Calculated properties

formula; space group; case; experimental value; method; remark; result
Bi2O6SrTi; R3, No. 146; pressure: 3 GPa; -; SG4; -; hole mass (harmonic mean over directions) 2.705 m_e
Cu3Nb; Fm-3m, No. 225; -; -; mBEEF; -; "density of states within about 0.2 eV of the Fermi level 0.355 states/eV per atom; mean Fermi velocity 4.252 10⁵ m/s"
C2H10N2OTe3W; P21/c, No. 14; -; -; rVV10; -; elastic Debye temperature 186.6 K
Sc2In2GaN5; R3m; -; -; DD-r²SCANH; -; theoretical band gap 2.11 eV
GeS2; Pa-3; -; -; HSE06+D3(BJ); doubtful: it includes the strain energy of another functional's geometry; energy relative to the P3121 structure 333.1 meV/atom
CaCoGe; Pnma, No. 62; pressure: 6 GPa; -; PET-OMAD-S (machine-learned potential); -; "shear modulus (Hill average) 58.12 GPa; Young's modulus (Hill average) 149.4 GPa; enthalpy relative to the P4/nmm structure 33.52 meV/atom; Poisson's ratio (Hill average) 0.285; longitudinal speed of sound in a polycrystal 5.683 km/s; transverse speed of sound in a polycrystal 3.115 km/s"
Fr3RbBrCl3; Amm2; on the lattice of Fr3KBrCl3; -; mBEEF; -; "onset of strong absorption (10 per μm) 6.052 eV; reflectance at 589 nm 5.449 %; refractive index at 589 nm 1.609; extinction coefficient at 589 nm 0.000; refractive index at 193 nm 1.927; extinction coefficient at 193 nm 0.232"
MnRu2In3; P4/mmm; -; -; PBEsol; -; bulk modulus 145 GPa
CdLa2O2P2Zn; P-4m2, No. 115; -; -; PBEsol; -; "hole mass (harmonic mean over directions) 0.373 m_e; shear modulus (Hill average) 40.11 GPa; Young's modulus (Hill average) 102.7 GPa; elastic constant C11 174.2 GPa; elastic constant C12 43.58 GPa"
Bi2ClGdO4; P4/mmm, No. 123; (001) in-plane biaxial strain of -3%; -; AM05+U; -; magnetic moment 0.88 μB/atom
Au2In2Pd3; C2/m, No. 12; -; -; PBEsol; -; "density 13.40 g/cm³; mean distance to the nearest neighbour 2.739 Å; lattice constant a 8.486 Å; lattice constant b 4.208 Å; lattice constant c 6.741 Å; β of the conventional cell 103.9 °"
Al2C4Ti3W3; P3m1, No. 156; +0.8% strain applied along the [0001] axis; -; PBEsol; -; volume 12.1 Å³/atom
CoCu3Nb4Ti4W4; P-43m, No. 215; -; -; PBEsol; -; magnetic moment 0.05 μB/atom
FeN4Ta; P21212, No. 18; -; -; HSE06; -; theoretical band gap 0.00 eV
CoCu; Pm-3m, No. 221; -; -; SCAN; -; "density of states within about 0.2 eV of the Fermi level 0.841 states/eV per atom; mean Fermi velocity 3.785 10⁵ m/s; spin polarisation near the Fermi level -65.31 %; largest spin moment on one atom 1.814 μB"
AlIn4P3Sb2; Imm2, No. 44; -; -; PBEsol; -; "shear modulus (Hill average) 27.50 GPa; Young's modulus (Hill average) 71.21 GPa; Poisson's ratio (Hill average) 0.295; Vickers hardness (empirical estimate) 4.152 GPa; longitudinal speed of sound in a polycrystal 4.378 km/s; transverse speed of sound in a polycrystal 2.361 km/s"
BGa3N2P2; P3m1, No. 156; pressure: 9 GPa; -; PBEsol; -; density of states within about 0.2 eV of the Fermi level 0.185 states/eV per atom
SbTi5; Cmmm, No. 65; -; -; MACE-MPA-0 (machine-learned potential); doubtful: it relaxed to a cell whose proportions differ from the given one's by over 8%; "shear modulus (Hill average) 39.64 GPa; Young's modulus (Hill average) 105.6 GPa; Poisson's ratio (Hill average) 0.331; longitudinal speed of sound in a polycrystal 5.263 km/s; transverse speed of sound in a polycrystal 2.643 km/s; elastic Debye temperature 339.2 K"
AgAuCdS4Si; I-4, No. 82; -; -; r2SCAN; -; formation energy -0.47 eV/atom
HfI2Se; R3m, No. 160; -; -; MACE-MPA-0 (machine-learned potential); -; lowest optical phonon at the zone centre (negative if imaginary) 69.52 cm⁻¹
K2NiO4Pb; P2/m, No. 10; FM state; -; WC; -; largest spin moment on one atom 1.542 μB
CaO5Pb2; C2/c, No. 15; -; -; HSE06; -; electron effective mass 0.26 m_e
FeGa2MnPt4; P4/mmm, No. 123; -; -; HISS; -; "density of states within about 0.2 eV of the Fermi level 0.198 states/eV per atom; spin polarisation near the Fermi level -29.88 %; largest spin moment on one atom 4.345 μB"
Cu3Fe4O12Y; Im-3, No. 204; up-up-down-down spin configuration; -; PBEsol; -; "density of states within about 0.4 eV of the Fermi level 0.641 states/eV per atom; energy relative to the parallel start 32.65 meV per Fe atom"
CaOSnSr2; P4/mmm, No. 123; -; -; PBEsol; -; formation energy -1.61 eV/atom
Au8Ge; I4/mmm, No. 139; -; -; PET-MAD-S 1.6 (machine-learned potential); -; volume 17.7 Å³/atom
B3InP4; P-4m2, No. 115; -; -; MACE-MPA-0 (machine-learned potential); -; "elastic constant C44 33.39 GPa; Poisson's ratio (Hill average) 0.329; Vickers hardness (empirical estimate) 6.268 GPa; longitudinal speed of sound in a polycrystal 6.456 km/s; transverse speed of sound in a polycrystal 3.258 km/s; elastic Debye temperature 447.1 K"
CS2; P42/mnm, No. 136; -; CS2 (Cmce): highest zone-centre phonon 1530 cm⁻¹ (ATR infrared); r²SCAN+D3(BJ); without LO-TO splitting; highest zone-center phonon 1543 cm-1
Ti3NbMn4; Pmmm; -; -; PBEsol; -; volume 13.0 Å³/atom
Al5As4InP2; P3m1, No. 156; -; -; revTPSS; -; "onset of strong absorption (10 per μm) 2.742 eV; reflectance at 589 nm 31.24 %; refractive index at 589 nm 3.532; extinction coefficient at 589 nm 0.085; refractive index at 193 nm 1.245; extinction coefficient at 193 nm 2.677"
As2PdU; P4/nmm, No. 129; -; -; PBEsol; -; "transverse speed of sound in a polycrystal 2.367 km/s; elastic Debye temperature 299.4 K"
chalcopyrite MgSiN2; I-42d; -; MgSiN2 (Pna21): band gap 5.6 eV (X-ray emission and absorption); HSE06@PBE; -; theoretical band gap 4.78 eV